Formula, Symmetry, Case, Method, Remark, Result, expt.
NiPtF₆, "P312, trigonal", -, r2SCAN-L, -, net spin moment 0.25 μ_B/atom, "NiPtF6 (LiSbF6 type, R-3): saturation moment per atom 0.136 μB (4.2 K, magnetization vs 1/H)"
ordered Ba₀.₅Sr₀.₅RuRh₂In₄, "P2/m, monoclinic", -, r²SCAN, -, density ρ 8.281 g/cm3; mean distance to the closest neighbouring atom 2.826 Å; lattice parameter a 7.796 Å; b-axis lattice constant 4.498 Å; lattice parameter c 10.38 Å; β (conventional cell) 104.4 degrees, -
PbO₂, "Fm3̄m, cubic", -, rSCAN, doubtful: it includes the strain energy of another functional's geometry, formation energy -0.89 eV atom⁻¹, "PbO2 (β, P42/mnm): formation enthalpy -66.12 kcal/mol (298 K)"
V₂GaSi, "P6₃/mmc, hexagonal", -, r²SCAN, -, density ρ 5.537 g/cm3; mean distance to the closest neighbouring atom 2.420 Å; lattice parameter a 3.313 Å; lattice parameter c 12.60 Å; mean distance d_avg of the 6 nearest atoms from the Si site 2.358 Å, -
K₂BaSiSe₄, "I4̄2m, tetragonal", -, PBEsol+D3, -, atomic volume 31.1 Å^3/atom, -
Ti₂GaC MAX phase, "P6₃/mmc, hexagonal", -, MS-PBEl, -, density of states N(E) averaged over approximately EF ± 0.2 eV 0.336 states/eV per atom, -
ordered Sb₀.₅P₃.₅Al₃, "R3m, rhombohedral", -, MACE-MPA-0 (machine-learned potential), -, formation energy -0.48 eV atom⁻¹, -
Cs₂WI₆, "Fm3̄m, cubic", -, r²SCAN, without LO-TO splitting, highest Γ-point phonon frequency 155 cm⁻¹, -
Pd₂PtGa₂, "C2, monoclinic", -, mBEEF, -, density of states N(E) averaged over approximately EF ± 0.2 eV 0.193 states/eV per atom, -
SrRhH₆, "R3̄m, rhombohedral", -, SevenNet-0 (machine-learned potential), -, lowest optical phonon frequency at Γ (imaginary shown as negative) -350.6 cm⁻¹, -
CrRh₄NiAl₂, "P4/mmm, tetragonal", -, r²SCAN, -, density of states N(E) averaged over approximately EF ± 0.2 eV 0.864 states/eV per atom; spin polarization P close to the Fermi level -5.99 %; maximum local spin moment 2.842 μB, -
TiCu₂Al, "P6₃/mmc, hexagonal", ε_biax = -0.75% in the (0001) plane, GGA-PBEsol, -, atomic volume 13.6 Å^3/atom, unstrained TiCu2Al (Fm-3m): volume 13.66 Å³/atom (diffraction)
Fe₆PtPdIr₂, "P4mm, tetragonal", -, HSE06, not the ground state; doubtful: it relaxed to a cell whose proportions differ from the given one's by over 8%, atomic volume 13.7 Å^3/atom, -
IrC₄N₂H₄Br₂, "Cmmm, orthorhombic", -, SCAN+rVV10, "doubtful: a missing or small moment may come from starting with too little spin, or none", density of states N(E) averaged over approximately EF ± 0.4 eV 0.231 states/eV per atom, -
NbCo₆Ag₅, "Cmmm, orthorhombic", -, HISS, -, density of states N(E) averaged over approximately EF ± 0.4 eV 0.294 states/eV per atom; spin polarization P close to the Fermi level 1.93 %; maximum local spin moment 1.994 μB, -
HfZrTa₂NbC₅, "Imm2, orthorhombic", ε_biax = +1.5% in the (001) plane, r²SCAN, -, "density of states N(E) averaged over approximately EF ± 0.2 eV 0.299 states/eV per atom; E(ε) − E(0) 10.17 meV/atom; average in-plane normal stress (+ tensile, − compressive) 8.996 GPa", -